DFT results

## gas-phase reaction e + IrF2(NH2) → IrF(NH2) + F⁺ + 2e
B2GP-PLYP-D3(BJ)//ωB97X-D3(BJ) results
remark: not checked against measurements; a ground state's spin is unsure; spin-contaminated
reaction threshold energy from thermochemistry at 0 K: 21.21 eV

## bare TiN(100), F atom (bonded to Ti of the surface; one of 4 alike) of reacted SF6 (split into F2S (with no bond to the surface) and 4 × F (on Ti)), coverage 0.86 per nm²
RPBE ΔSCF on r2SCAN+rVV10 geometries results
remark: its lab check passed, but had no case like this; other products may be lower
binding energy Eb of the fluorine 1s level with respect to the Fermi energy after calibration to one experimental line: 683.67 eV

## biaxially strained (−1.5%) clean Si(001)-(2×1), reaction Si2H6(g) → Si2H5* + H* (dissociative adsorption) at the two atoms of one dimer (bare Si and bare Si), 2.29 nm² surface cell
RPBE//r2SCAN+rVV10 results
remark: not checked against measurements
ΔE_ads before reaction (negative if bound): 0.15 eV
energy of reaction, from isolated reactants to product: -1.56 eV

## the reaction AlH(CH3)F* → AlH(CH3)* + F* on Al/Rh-terminated RhAl(110)
r2SCAN+rVV10//rev-vdW-DF2 results
remark: this method puts whole depositions too far uphill; a bond is so stretched that an adsorbate may be little more than its pieces
reaction energy with each species adsorbed separately: 0.83 eV

## the intermediate in the aqueous cleavage of the Si-Si bond of SiH(SiH3)(OH)-SiH3 (a cluster model of silicon) by water (helped by H3PO4), 3 further explicit waters, etchant at 1 mol/L, associative path; at this point: adduct
ωB97M-V/SMD//B3LYP-D4 results
Si-Si Wiberg bond order (bond to the leaving group): 0.93
IAO-derived charge of the silicon center: 0.82 e
IAO charge on the leaving Si: 0.30 e

## monoclinic HfO2, arsenic atom occupying a hafnium lattice site, total magnetic moment 0 μB for q = -3 and 1 μB for q = -4
DD-r2SCAN results
remark: one charge is never the lowest (negative U); the same atoms are lower as another defect; a lower electronic state was found; it has rearranged away from the named sites; one vibration describes it poorly; such values missed their lab check
Huang–Rhys factor for lattice relaxation after the charge-state change -4 → -3, evaluated in charge state -3: 100
effective vibrational energy ħΩ of the charge -3 state along the -3/-4 configuration coordinate: 28 meV
effective vibrational energy ħΩ of the charge -4 state along the -3/-4 configuration coordinate: 28 meV

## sublimation 1/2 Ga2(C2H7N2)2H4(s) → GaC2H9N2(g) (C2H7N2 has SMILES CN(C)[NH-]), molecular crystal, space group Cc, 2 formula units per primitive cell
rev-vdW-DF2 results
remark: this method missed its lab check on differences between like compounds
ΔZPVE (solid → vapor): -8.1 kJ mol⁻¹

## reaction In(OAc)(g) + e⁻ → In(g) + OAc⁺(g, rearranged) + 2e⁻
ωB97M-V//ωB97X-D3(BJ) results
remark: not checked against measurements
reaction threshold energy from thermochemistry at 0 K: 12.02 eV

## vacancy of oxygen at the 180-degree domain wall on (100) in polar orthorhombic (Pca21) Hf0.5Zr0.5O2, with the tetragonal pattern reversed and the polar layers in register, cations ordered in planes that alternate along c, charge +1, defect at (0.25, 0.75, 0.25) of the non-polar parent's cell, 3-fold O site, one defect per 51 Å² of wall
r2SCAN on r2SCAN+rVV10 geometries results
remark: not checked against measurements; the wall doesn't stay at some places; the wall slides freely from some places; uncorrected for its images' field, which can attract the wall
Eb to the domain wall (positive if attractive): 0.553 eV

## W (Im-3m)
DFT (r2SCAN) results
bulk elastic modulus: 319 GPa
lab value: bulk modulus = 308 GPa (bcc, earlier compression experiment)

## RuCp2 adsorbed on hydroxylated bixbyite In2O3(111), with 3.4 bridging OH per nm², molecular adsorption, coverage 0.56 nm⁻²
r2SCAN+rVV10 results
deformation energy of the substrate: 0.09 eV
deformation energy of the adsorbate: 0.01 eV
adsorbate-slab interaction energy, excluding deformation energies: -1.07 eV
Ec^nl contribution to E_ads: -0.53 eV

## AlSc (Pm-3m), one F atom captured by the Sc monovacancy, 2 Al and 3 Sc around the fluorine atom
DFT (r2SCAN) results
remark: rough, from a coarse k-mesh
Ω_rel: -4.8 Å3

## reduced-density amorphous InGaZnO4 (ρ = 5.53 g cm⁻³), O atom (of those within 4 Å) whose 1s level changes most at an O vacancy holding one H (charge +1)
HSE06 on r2SCAN geometries results
remark: such values missed their lab check; a learned potential made the glass; some sites aren't minima in HSE06; some sites include a lasting rearrangement of the glass
mean abs(C_Q) of ¹⁷O over 24 sites: 4.02 MHz
¹⁷O NMR quadrupolar coupling magnitude abs(C_Q), lowest of 24 sites: 1.03 MHz
largest absolute ¹⁷O quadrupole coupling constant C_Q among 24 sites: 6.76 MHz
1σ scatter of absolute ¹⁷O C_Q values over 24 sites: 1.40 MHz
4-site mean of the magnitude of C_Q = eQV_zz/h for O-17 bound to 3 In and 1 Zn: 3.39 MHz
size of the quadrupole coupling C_Q of ¹⁷O (mean over the 5 sites where it's bonded to 1 In, 1 Ga and 1 Zn): 5.07 MHz

## RuCp2 adsorbed on bare anatase TiO2(101), molecular adsorption, coverage 0.86 nm⁻²
r2SCAN+rVV10 results
remark: not checked against measurements
ΔE_ads (negative means binding): -0.67 eV

## α-cristobalite SiO2(101) with 4.9 single silanols per nm², band of the Si-O stretch of OH bonded to Si (mixed with the motion of the slab's own bonds; one mode per cell) at the reacting site after the step O-H* + RuCp2 → O-Ru(C5H5)* + CpH, 1.6 nm² cell
DFT (PBEsol) results
remark: the product may have lower forms
average length of the bonds undergoing the stretching vibration: 1.638 Å

## 4H-SiC (space group P6₃mc) with 1.56% of the C atoms replaced by B (7.6×10²⁰ cm⁻³), uncharged dopants in a regular array, each on a quasi-cubic site next to 4 silicon atoms, r2SCAN lattice as before doping, 3m symmetry at the dopant, SOC ignored
LAK on r2SCAN geometries results
remark: not checked against measurements; another form is close in energy, and other methods may prefer it; its carriers are neither clearly free nor bound; the valence band edge is ill-defined
calculated centre of gravity of the majority-spin impurity band in the band gap above the top of the valence band: 0.08 eV
calculated onset of the in-gap majority-spin impurity band (VBM set to zero): -0.03 eV
calculated highest energy of the dopant-induced gap band in the majority spin channel with respect to the VBM: 0.21 eV
in-gap impurity band filling (majority spin): 76 %
B-projected weight of the in-gap impurity band (majority spin): 14 %
fraction of the majority-spin in-gap impurity band localized on the nearest neighbors of B: 14 %

## monoclinic O2Zr (P2_1/c), aluminum atom occupying a zirconium lattice site, charge +1, spin 1, about C1 symmetry, nucleus: O with 3 Zr at 2.05 to 2.17 Å, 4.71 Å from the atom with the most spin
hybrid DFT (HSE06) results
remark: a lower, rearranged state exists
spin-up minus spin-down p occupation in the atom's PAW sphere: 0.058 electrons

## C11b MoSi2(110)/C/C11b MoSi2(110) junction with 11.3 C atoms/nm², layers listed bottom to top, close-packed directions aligned
PBEsol + Landauer transport results
remark: the same calculation in r2SCAN missed its lab check on sharp joins of pure metals; an idealized interface; sensitive to the cell, as the crystal has few channels; a lower structure may exist
RA product: 6.73 fΩ m²
average probability of electron reflection: 44.9 %
area-normalized Landauer conductance: 0.06673 ×10¹⁵ S/m²

## bcc Ta(110)/fcc Al(111) interface, stack order bottom → top, 5:6 coincidence-lattice match, strained by at most 2.3%, twist angle 19° between consecutive crystals' close-packed rows
r2SCAN + Landauer transport results
remark: this method missed its lab check; an idealized interface
RA product: 1.12 fΩ m²
mean reflection coefficient for electrons arriving from the bottom Ta layer: 66.2 %
mean probability of electron backscattering into the upper Al for incidence from that side: 60.5 %
area-normalized Landauer conductance: 0.5673 ×10¹⁵ S/m²

## AlMe3 adsorbed on bare Ti(0001), coverage 0.84 per nm², reacted: split into AlC3H7 (on Ti) and 2 × H (on Ti), 2 C-H bonds opened
vdW-DF2 results
remark: the same calculation in r2SCAN+rVV10 missed its lab check; counts from the monomer, though the vapour can be largely dimers; other products may be lower
E_ads for reactive adsorption from the gas phase (negative if exothermic): -2.93 eV

## reaction Ru(dmpd)2* + H* → Ru(dmpd)* + Hdmpd* on Ru(10-11), Hdmpd: 2,4-dimethyl-1,3-pentadiene, dmpd: 2,4-dimethylpentadienyl
r2SCAN+rVV10//rev-vdW-DF2 results
remark: this method puts whole depositions too far uphill
reaction energy with each species adsorbed separately: -4.11 eV

## a-In–Ga–Zn–O with cation ratio In:Ga:Zn = 1:1:4, O atom (bonded to 1 Ga and 3 Zn; 3.57 Å from the defect) at interstitial H (charge -1; as H on metal; nearest metals Zn at 1.6 Å, Zn at 1.9 Å, Zn at 2.6 Å, Zn at 2.8 Å and Zn at 2.9 Å)
DFT (r2SCAN) results
remark: not checked against measurements; a learned potential made the glass; usually not the lowest form at this charge; includes a lasting rearrangement of the glass; without the cell's charged background, about 0.2 eV higher per unit of positive charge; with the core hole its sign may differ
initial-state ΔBE(O 1s) vs. the O mean in the defect-free film: -0.23 eV
ΔEB(O 1s, initial state) with respect to the same site in the defect-free cell: -0.21 eV

## aqueous cleavage of the Al-N bond of [Al(OH)3-NH2]⁻ (a cluster model of AlN in an alkali) by H2O2 (keeping its O-O bond), pathway with the entering group first bound to the metal, at 1 M etchant with 3 more explicit waters
ωB97M-V/C-PCM//B3LYP-D4 results
remark: this method missed its lab check; includes the metal's uptake of water; the metal may hold too few waters
complexation free energy at 25 °C (reactant complex minus separated reactants): -57.4 kJ mol⁻¹
Gibbs free energy of the first transition state (Al-O bond formation) relative to the separated reactants at 25 °C: -14.3 kJ mol⁻¹
G(intermediate) − G(separated reactants) at 25 °C (bond intact, new non-aqua ligand on the metal): -60.7 kJ mol⁻¹
free energy of the second transition state (Al–N bond breaking) relative to the isolated reactants at 25 °C: -55.4 kJ mol⁻¹
G(product complex) − G(separated reactants) at 25 °C: -72.0 kJ mol⁻¹

## decomposition of surface-bound MoBr4 to surface-bound MoBr3 and Br on Mo(110) with 8.0 coadsorbed N atoms per nm², surface cell area 1.12 nm²
harmonic transition-state theory on rev-vdW-DF2 results
remark: this method missed its lab check on clean surfaces' barriers; the layer rearranges into a higher form than its reference, and a lower one may exist; an adsorbed state may be short-lived; it may split as it lands; the saddle has no imaginary mode on a rigid slab
log10 kf(200 °C) in s⁻¹: 7.7
log10 kf(300 °C) in s⁻¹: 8.6
log10 kf(400 °C) in s⁻¹: 9.2

## Gd dopant on the Hf site at the 180° (110) domain wall in orthorhombic Pca2_1 Hf0.5Zr0.5O2, with the tetragonal pattern reversed and the polar layers in register, cations ordered in planes that alternate along c, charge -1, defect at (0.5, 0.5, 0) of the non-polar parent's cell, one defect per 74 Å² of wall, wall moving with oxygen crossing the cation plane
PBEsol on r2SCAN+rVV10 geometries results
remark: not checked against measurements; depends on the cell's width; uncorrected for its images' field, which can attract the wall
energy barrier for the domain wall to step through the defect in the easier direction: 0.182 eV
Ea for the wall step through the defect, harder direction: 0.400 eV
overall activation energy for the domain wall to cross the defect, easier direction: 0.406 eV
overall DW propagation barrier across the defect site (harder direction): 0.444 eV

## In on Se's site in free-standing monolayer 2H-MoSe2
hybrid DFT (HSE06) results
remark: may be a broken-symmetry spin state; such sites, shapes and spins missed their lab check
total spin moment, charge state 0: 1 μB

## indium zinc oxide (amorphous, 1 In per 3 Zn), O atom (bonded to 3 In and 1 Zn; 3.77 Å from the defect) at an O vacancy holding one H (charge -1; as H on metal; the missing O was bonded to 3 In and 1 Zn; nearest metals In at 1.7 Å, Zn at 2.0 Å, Zn at 2.2 Å, Zn at 2.7 Å and Zn at 3.0 Å)
LAK on r2SCAN geometries results
remark: such values missed their lab check; a learned potential made the glass; it may ionize in a larger cell; metals trap two of the electrons, and in HSE06 such forms are almost never as stable as charge +1; the sign means little, as η is near 1
¹⁷O quadrupole coupling C_Q (eQV_zz/h): -3.68 MHz

## gas-phase reaction WF6 + cyclo[OSiH2OSiH2] → W(OSiH2OSiH2F)F5, second reactant: a molecular model of a siloxane ring of two Si; surface modeled: silica
transition-state theory with Eckart tunneling on ωB97M-V//ωB97X-D3(BJ) results
remark: not checked against measurements; overstated, as the saddle lies below the reactants
common logarithm of the limiting high-pressure reaction probability per collision at 100 °C: -4.5
common logarithm of the limiting high-pressure reaction probability per collision at 200 °C: -4.6
common logarithm of the limiting high-pressure reaction probability per collision at 300 °C: -4.6
common logarithm of the limiting high-pressure reaction probability per collision at 400 °C: -4.7

## anatase TiO2:Zn,W (1 Zn and 1 W at Ti sites, 8-formula-unit cell), lowest in energy of the arrangements tried, relaxed to σij = 0, P-42m space group, indexed on the ideal anatase cell with a ≤ b
PBEsol on r2SCAN+rVV10 geometries results
remark: this method missed its lab check
ε∞ along a: 6.52
clamped-ion permittivity along the b axis: 6.52
optical dielectric constant along the c axis: 5.92

## the reaction cyclo[C(CH2CH3)(SiH3)CHCHCHCH]* → (EtCp)* + SiH3* on Ni-terminated δ-Ni2Si(100) (axes b < a < c)
optB88-vdW//rev-vdW-DF2 results
remark: not checked against measurements
reaction energy with each species adsorbed separately: -0.55 eV

## isolated neutral Zr–La atom pair, state: lowest found, energy reference: free atoms
scalar-relativistic ωB97M-V results
remark: not checked against measurements
interaction energy ΔE_int at 0.8 Å: 629.2 eV
interaction energy ΔE_int at 0.9 Å: 401.2 eV
interaction energy ΔE_int at 1 Å: 263.9 eV
interaction energy ΔE_int at 1.1 Å: 175.2 eV
interaction energy ΔE_int at 1.2 Å: 116.5 eV
interaction energy ΔE_int at 1.3 Å: 77.53 eV

## w-AlN:Nd with Nd at 25% of cation sites, unstressed single-domain crystal, disorder represented by a single Al36Nd12N48 quasirandom cell
DFT (r2SCAN) results
remark: the same calculation in r2SCAN+rVV10 missed its lab check
piezoelectric strain coefficient d33: 7.9 pm/V
piezoelectric strain coefficient d31: -3.9 pm/V
piezoelectric strain coefficient d15: -7.0 pm/V
thin-film piezoelectric coefficient d33,f along c, substrate-clamped: 4.92 pm/V